Crystal	Symmetry	System	Theory	Remark	Result	measured
titanium chromium aluminum carbide TiCrAlC	P3̄m1	P3m1 ordering, 17% unlike pairs	PBE	doubtful: it includes the strain energy of another functional's geometry	E_f -0.44 eV/atom	-
LaGe₂SbTe₅	P3m1	-	PBEsol	-	hole effective mass (harmonic mean over directions) 0.235 m_0	-
Bi₃AsSe₆	-	two-dimensional structure, +4.8% uniaxial strain along the shortest lattice vector	PET-MAD-S 1.6 (machine-learned potential)	-	ΔE vs. the undeformed cell 10.47 meV per atom; uniaxial stress as force per unit width (positive for tension) 2.405 N/m	-
Cu2ZnSnSe4	I-42m	+0.8% biaxial strain in the (001) plane	LDA	-	calculated bandgap energy 0.00 eV	unstrained Cu2ZnSnSe4 (kesterite, I-4): band gap = 1.0 eV (approximate value)
TiTa3NbC5	R3m	-2% uniaxial strain along [0001]	PET-OMat-S (machine-learned potential)	-	mean atomic volume 11.0 Å^3/atom	-
fluorite-type CoSi₂	Fm3̄m	-	PBEsol	without LO-TO splitting	maximum zone-center phonon frequency (no LO-TO splitting) 345 cm^-1	-
CuBiSCl₂	Cmcm	[010] axis strained uniaxially by -1%	PBE	-	ΔE vs. the undeformed cell 0.250 meV per atom; σ_uniaxial (tensile > 0) -0.256 GPa	-
Ga5AlAs6	P3m1	-2.4% biaxial strain in the (0001) plane	HSE06@PBE	-	calculated bandgap energy 1.59 eV	-
BaSrHf2O6	P4/mmm	+0.8% biaxial strain in the (001) plane	HSE06@PBE	-	calculated smallest valence-to-conduction band gap at the same k-point 5.614 eV	-
cadmium mercury zinc sulfide CdHgZnS₃	P3m1	-	Stillinger-Weber (force field)	-	mean atomic volume 23.1 Å^3/atom	-
SbAs	Pm3̄m	-	PBE	-	calculated bandgap energy 0.00 eV	SbAs (R3m): band gap = 0 eV (metallic, no gap)
MgBiSbSe₄	C2/m	-	PBEsol	-	calculated bandgap energy 1.00 eV	-
vanadium titanium oxide VTiO₄	Cmmm	with the lattice vectors of GeTiO₄	revPBE	-	electronic DOS in a window of about ±0.2 eV centered on the Fermi energy 0.526 states/eV per atom; electron spin polarization in an energy window around EF 99.98 %; largest atomic spin magnetic moment 0.946 Bohr magnetons	-
InGaAsSb	Pmm2	[100] axis strained uniaxially by +2.4%	PET-OMAD-S (machine-learned potential)	-	mean atomic volume 28.7 Å^3/atom	-
TaNbP₂O₁₀	Pm	-	PBE	-	E_f -2.18 eV/atom	-
MoSeTe	R3m	+2.25% [11̄00]/[112̄0] shear strain	GW (G0W0 from PBE)	-	calculated smallest valence-to-conduction band gap at the same k-point 1.593 eV	-